Simulation summary

With r²SCAN, we obtain for hexagonal Rh1 Sc2 Tc3 (P6$_3$/mmc) an average volume per atom of 16.6 A^3/atom.
With linear response in r2SCAN, we obtain for orthorhombic Ge1 Sc1 (Cmcm) a λ$_{ep}$ of 0.27.
Calculations on BAsO3 (R3) with r2SCAN+rVV10 yield a K$_0$ of 36 GPa.
With r2SCAN+rVV10, we obtain for hexagonal K1 Nb1 Se2 (P$\bar{6}$m2) an average volume per atom of 22.5 A^3/atom. As measured, K1 Nb1 Se2 (P63/mmc) has a volume of 22.34 Å³/atom (diffraction).
Calculations on rhombohedral Cs2 Na1 Ni3 Rh1 Te6 (R$\bar{3}$m) with r²SCAN yield a net magnetic moment μ of 0.00 Bohr magnetons per atom.
Calculations on tetragonal Be3 P2 Se2 Si1(114) (P$\bar{4}$m2) with r²SCAN yield a surface formation energy of 0.88 J/m².
Calculations on LaYTi2O4N2 (Pc) with r²SCAN yield a density ρ of 5.78 g cm⁻³ and a cohesive energy per atom of 6.82 eV/atom.
Calculations on CsInSi7Te12 (P1) with HSE06 yield a formation energy per atom of -0.26 eV/atom.
With r2SCAN+rVV10, we obtain for trigonal Cd1 S1 Se1 Zn1 (P3m1) a calculated direct band gap of 1.69 eV. Measurements on Cd0.5Zn0.5S0.5Se0.5 (wurtzite, P63mc) find a band gap of 2.45 eV (film, 300 K, optical transmission).
Calculations on trigonal O1 Sn1 (P31c) with r2SCAN+rVV10 yield a calculated energy band gap of 1.99 eV. As measured, O1 Sn1 (P4/nmm) has a band gap of 0.7 eV (indirect, approximate).
With HSE06, on the structure from r2SCAN, of the electrons alone, at long wavelengths, we obtain for cubic Gd2 O7 Si2 (Fd$\bar{3}$m) a double refraction of 0.000 and an index of refraction (n) of 1.956.
With r²SCAN, we obtain for orthorhombic As1 K3 Ta2 (Cmcm) a density ρ of 3.25 g cm⁻³, a decomposition energy (negative if stable) of 54 meV/atom, a cohesive energy per atom of 3.82 eV/atom and a D(E$_F$) of 0.45 per eV per atom.
Calculations on monoclinic F3 O3 Ta2 (C2/c) with r²SCAN yield a shear elastic modulus of 68 GPa and a modulus of elasticity of 180 GPa.
With r²SCAN, we obtain for monoclinic C6 Ca1 La2 (P2$_1$/c) a net magnetic moment μ of 0.00 Bohr magnetons per atom.
Calculations on V2Mo3O14 (P2/c) with r2SCAN+U yield an average volume per atom of 14.1 A^3/atom.
With HSE06+D3, we obtain for orthorhombic Ge1 Se3 (Pbcm) an average volume per atom of 26.7 A^3/atom.
With r²SCAN, we obtain for cubic Pt1 Zn3(211) (Pm$\bar{3}$m) a work function of 4.54 eV.
With r²SCAN, we obtain for orthorhombic Bi4 Ca3 Sc4 (Immm) a maximum atomic magnetic moment μ$_{max}$ of 0.30 Bohr magnetons, a J$_s$ of 0.00 T, an absolute spin polarisation at the Fermi level of 0.00 % and an energy by which FM order is favored over the best competing order of -9 meV per magnetic atom.
Calculations on rhombohedral S6 Se4 W5 (R3m) with r2SCAN+D4 yield an average volume per atom of 19.2 A^3/atom.
Calculations on orthorhombic Au3 K2 (Immm) with r²SCAN yield a shear elastic modulus of 16 GPa and a modulus of elasticity of 43 GPa.
Calculations on CdBe3Se4 (I-42m) with HSE06 yield a formation energy per atom of -0.83 eV/atom.
With r²SCAN, we obtain for HfZrC2 (R-3m) a formation energy per atom of -1.05 eV/atom.
With r2SCAN+rVV10, we obtain for tetragonal In1 Na1 Te2 (I$\bar{4}$2d) a density ρ of 4.39 g cm⁻³, a decomposition energy (negative if stable) of 23 meV/atom and a cohesive energy per atom of 2.90 eV/atom.
With r²SCAN, we obtain for Li3Be2ZnAs3 (P3m1) a formation energy per atom of -0.54 eV/atom.